DFT results

rhombohedral Ag3Co4 in #166, +0.75% uniaxial strain parallel to [11-20]
functional: r²SCAN
theoretical Eg: 0.00 eV

Ca2LaAg2In7 in R-3m
functional: rVV10
density of electronic states g(E) within roughly 0.4 eV on either side of the Fermi level: 0.458 states/eV per atom

tetragonal CoFeTi10 in #139
functional: r²SCAN
E_f: -0.05 eV atom⁻¹

trigonal S3SeVW in #156, under 2 GPa
functional: r2SCAN+D3(BJ)
lattice parameter a: 3.186 Å
length of lattice vector c: 24.01 Å
density ρ: 6.453 g/cm3
mean nearest-neighbour distance: 2.392 Å
distance from sulfur to the closest atom in its first coordination shell: 2.348 Å
longest S–neighbour distance in the first coordination sphere: 2.396 Å

rhombohedral ordered Sn0.4Ge0.6Se in #166
functional: r2SCAN+rVV10
volume: 23.8 Å3/atom

monoclinic CuLa4PdSn8 in #8
functional: HSE06
density of electronic states g(E) within roughly 0.4 eV on either side of the Fermi level: 0.314 states/eV per atom

tetragonal MoSi4Zr5 in #83
functional: r²SCAN
volume: 17.9 Å3/atom

trigonal silver gallium disulfide (AgGaS2) in #156, +1.5% uniaxial strain parallel to [11-20]
functional: LDA
theoretical Eg: 0.51 eV
measured: unstrained AgGaS2 (I-42d): band gap = 2.67 eV (powder, UV-visible diffuse reflectance)

body-centered cubic argon
functional: LDA (VWN)
remark: doubtful: it includes the strain energy of another functional's geometry
E − E_fcc: 2.35 meV/atom

hexagonal As2Mg6Mn in #189, +0.75% uniaxial strain parallel to [0001]
functional: PBEsol
density of electronic states g(E) within roughly 0.2 eV on either side of the Fermi level: 0.597 states/eV per atom
spin polarisation near the Fermi level: -49.54 %
maximum local spin moment: 3.400 Bohr magnetons
magnetocrystalline anisotropy energy (positive for an easy axis): 0.000 meV/atom
K_MCA (> 0 for an easy axis): -0.001 MJ/m³
M_orb for the most magnetic atomic species: 0.032 Bohr magnetons

monoclinic Ca5O4Se in #12
functional: r²SCAN
density ρ: 3.378 g/cm3
mean nearest-neighbour distance: 2.406 Å
lattice parameter a: 11.49 Å
b-axis lattice constant: 3.511 Å
length of lattice vector c: 9.313 Å
β (conventional cell): 116.0 deg

Pb3SnHg2Te6 in Cmmm
functional: MACE-MPA-0 (machine-learned potential)
VRH shear modulus G: 15.06 GPa
polycrystalline Young's modulus (Hill): 39.62 GPa
isotropic Poisson ratio (VRH): 0.316
longitudinal acoustic velocity (polycrystalline average): 2.651 km/s
shear sound speed (polycrystalline): 1.376 km/s
Debye temperature ΘD from the average sound velocity: 142.7 K

LaTaN2O in P3221
functional: PBEsol
remark: without LO-TO splitting
highest Γ-point phonon frequency: 923 cm^-1

tetragonal Cu9InSn2 in #123
functional: r²SCAN
volume: 14.0 Å3/atom

tetragonal Al2AuLaPt in #129
functional: PET-MAD-S 1.6 (machine-learned potential)
E_f: -1.05 eV atom⁻¹

Sc5PtAg4 in P4/mmm
functional: MS1
volume: 19.5 Å3/atom

tetragonal BeMg4Se5 in #82
functional: r²SCAN
theoretical lowest direct bandgap: 3.463 eV

Zr3CrSe8 in P-3m1
functional: r2SCAN+rVV10
density ρ: 5.452 g/cm3
mean nearest-neighbour distance: 2.616 Å
lattice parameter a: 7.444 Å
length of lattice vector c: 6.077 Å
average Zr-site bond length (6 nearest neighbors): 2.680 Å

rhombohedral MgSe6SiY2 in #148
functional: PBEsol
volume: 24.1 Å3/atom

monoclinic C2H6Hg in #14, under 1.5 GPa
functional: HSE06+D3
remark: doubtful
hole eff. mass (directional harmonic avg.): 1.715 m0

tetragonal PbY2 in #129
functional: PBEsol
E_f: -0.52 eV atom⁻¹

rhombohedral HLiMgSe in #166
functional: HSE06
density ρ: 2.520 g/cm3
mean nearest-neighbour distance: 2.201 Å
lattice parameter a: 3.962 Å
length of lattice vector c: 32.34 Å
mean radius of the first coordination shell around the magnesium site: 1.819 Å

2H delafossite copper(I) chromite, (0001) biaxial strain, ε = +0.75%
functional: PBEsol
net magnetic moment μ: 0.75 μB per atom

Mo7Ru in Im-3m
functional: HSE06
density of electronic states g(E) within roughly 0.2 eV on either side of the Fermi level: 0.790 states/eV per atom
VRH shear modulus G: 125.3 GPa
polycrystalline Young's modulus (Hill): 329.1 GPa
C11: 483.2 GPa
C12: 199.5 GPa
C44: 115.3 GPa